DFT results

YAgTeSe in P2₁ by r²SCAN+rVV10 → bulk modulus K 54 GPa
MnS2 in C2/m by HSE06 → calculated VBM–CBM gap 0.79 eV [measured: MnS2 (Pa-3): band gap = 2.0 eV (approximate value quoted from Zhou et al.)]
Ba₂OS in Pnma by r²SCAN+rVV10 (remark: elastically unstable) → ρ 4.51 g/cc
La₄O₄Se₃ in Amm2 by GW (G0W0 from r²SCAN) → spectral weight of the quasiparticle peak at the VBM 0.76, quasiparticle renormalization factor Z at the CBM 0.77
PbInS2Cl in P21/m by r²SCAN+rVV10 → average Bader volume of Pb 27.8 Å³, average Bader volume of In 16.9 Å³, average Bader volume of S 28.0 Å³, average Bader volume of Cl 33.1 Å³
Sr₂LaIn in P4mm by r2SCAN → spectral width of the hyperbolic regime 0.00 eV, average interband ε₂ between 800 and 2500 nm 31
NaZnFe₂(PO₄)₃ in P2₁2₁2₁ by HSE06 → calculated minimum direct band gap 3.98 eV
C₁₆H₁₈N₄O₄ in P1̄ by r²SCAN+rVV10 → energy above hull (E_hull) 216 meV/atom, E_coh per atom 4.88 eV/atom, ρ 1.48 g/cc
RbPuGeTe₃ in P2₁/m by r²SCAN+rVV10 → NV (300 K) 1.5e+20 per cm³, ΔE to next VB (same spin) 0.00 eV, magnitude of the VBM offset between spin channels 0.40 eV
Ba2ScInS5 in Cmc21 by r²SCAN+rVV10 → 5p orbital population per Ba atom (occupied states) 6.0, occupied Ba 5p band centre relative to the VBM -11.66 eV, 3d orbital population per Sc atom (occupied states) 1.6, 5s orbital population per In atom (occupied states) 0.9, occupied In 5s band centre relative to the VBM -6.26 eV, 5p orbital population per In atom (occupied states) 1.6
UNi₄Sn in F4̄3m by r2SCAN → imaginary part of the dielectric constant due to interband transitions at 0.5 eV 70, imaginary part of the dielectric constant due to interband transitions at 0.75 eV 41, imaginary part of the dielectric constant due to interband transitions at 1 eV 37, imaginary part of the dielectric constant due to interband transitions at 1.25 eV 33, imaginary part of the dielectric constant due to interband transitions at 1.5 eV 29, imaginary part of the dielectric constant due to interband transitions at 2 eV 24
C₁₁H₁₃FO₄ in C2 by r²SCAN+rVV10 → energy above hull (E_hull) 228 meV/atom, E_coh per atom 4.78 eV/atom, ρ 1.55 g/cc